Computed values

Calculations on NiAg₃ (space group Pm-3m, cubic) with EAM (force field) yield a longitudinal speed of sound in a polycrystal of 4.155 km/s, a transverse speed of sound in a polycrystal of 2.019 km/s and an elastic Debye temperature of 268.9 K.

Calculations on KAgGeF₆ (space group F-43m, cubic) with PET-MAD-S 1.6 (machine-learned potential) yield a longitudinal speed of sound in a polycrystal of 4.203 km/s, a transverse speed of sound in a polycrystal of 1.883 km/s and an elastic Debye temperature of 248.6 K.

With GFN1-xTB (tight binding), we obtain for Ag a longitudinal speed of sound in a polycrystal of 3.901 km/s, a transverse speed of sound in a polycrystal of 1.586 km/s and an elastic Debye temperature of 200.6 K. In the lab, it shows a longitudinal speed of sound of 3.65 km/s (298 K), a transverse speed of sound of 1.61 km/s (isotropic) and a Debye temperature of 225 K (bulk).

With PET-OMat-S (machine-learned potential), we obtain for Rb₄CrS₄ (space group P-43m, cubic) a longitudinal speed of sound in a polycrystal of 2.627 km/s, a transverse speed of sound in a polycrystal of 1.430 km/s and an elastic Debye temperature of 147.5 K.

With MACE-MPA-0 (machine-learned potential), we obtain for CsCl-type IrAl a longitudinal speed of sound in a polycrystal of 5.554 km/s, a transverse speed of sound in a polycrystal of 2.867 km/s and an elastic Debye temperature of 400.0 K.

Calculations on PtLiSi (space group F-43m) with SevenNet-l3i5 (machine-learned potential) yield a longitudinal speed of sound in a polycrystal of 3.911 km/s, a transverse speed of sound in a polycrystal of 1.194 km/s and an elastic Debye temperature of 161.8 K.

Calculations on Nb2RuCo (space group P4/mmm) with PBEsol (remark: not the ground state) yield a longitudinal speed of sound in a polycrystal of 5.460 km/s, a transverse speed of sound in a polycrystal of 2.208 km/s and an elastic Debye temperature of 303.4 K.

Calculations on NbN (space group Fm-3m) (at 9 GPa) with PET-OMAD-S (machine-learned potential) yield a longitudinal speed of sound in a polycrystal of 8.071 km/s, a transverse speed of sound in a polycrystal of 4.256 km/s and an elastic Debye temperature of 652.4 K. Experimentally, NbN (Fm-3m) at ambient pressure has a Debye temperature of 363 K (calorimetric, heat capacity). Experimentally, NbN (hexagonal epsilon-NbN, P63/mmc) at ambient pressure has a longitudinal speed of sound of 8.77 km/s (ceramic, 300 K, ultrasonic interferometry) and a transverse speed of sound of 4.91 km/s (ceramic, 300 K, ultrasonic interferometry).

With SevenNet-0 (machine-learned potential), we obtain for YRuBi (space group F-43m, cubic) a longitudinal speed of sound in a polycrystal of 3.614 km/s, a transverse speed of sound in a polycrystal of 1.687 km/s and an elastic Debye temperature of 195.2 K.

With PBE, we obtain for SrGa₃ (space group Pm-3m, cubic) a longitudinal speed of sound in a polycrystal of 3.720 km/s, a transverse speed of sound in a polycrystal of 2.240 km/s and an elastic Debye temperature of 258.3 K.

Calculations on CsGeCl₃ (space group R3m, rhombohedral) with PBEsol (remark: doubtful) yield a longitudinal speed of sound in a polycrystal of 2.783 km/s, a transverse speed of sound in a polycrystal of 1.716 km/s and an elastic Debye temperature of 182.4 K.

Calculations on Ba₂Ta₂O₇ (space group Fd-3m, cubic) with MACE-MPA-0+D3(BJ) (machine-learned potential) yield a longitudinal speed of sound in a polycrystal of 5.755 km/s, a transverse speed of sound in a polycrystal of 3.213 km/s and an elastic Debye temperature of 430.4 K.

With PET-OMat-S (machine-learned potential), we obtain for Ni₂ZnSi (space group Fm-3m, cubic) (in the unit cell of Ni₂ZnGe) a longitudinal speed of sound in a polycrystal of 4.747 km/s, a transverse speed of sound in a polycrystal of 1.977 km/s and an elastic Debye temperature of 288.8 K.

With CHGNet 0.3.0 (machine-learned potential), we obtain for rock-salt GeSe a longitudinal speed of sound in a polycrystal of 3.376 km/s, a transverse speed of sound in a polycrystal of 1.628 km/s and an elastic Debye temperature of 192.4 K.

With PET-OMat-S (machine-learned potential), we obtain for antiperovskite Mn₃PdN (remark: not the ground state) a longitudinal speed of sound in a polycrystal of 5.222 km/s, a transverse speed of sound in a polycrystal of 2.283 km/s and an elastic Debye temperature of 333.5 K.

With MACE-MPA-0 (machine-learned potential), we obtain for B2 CoFe (space group Pm-3m, cubic) a longitudinal speed of sound in a polycrystal of 6.649 km/s, a transverse speed of sound in a polycrystal of 3.698 km/s and an elastic Debye temperature of 540.7 K.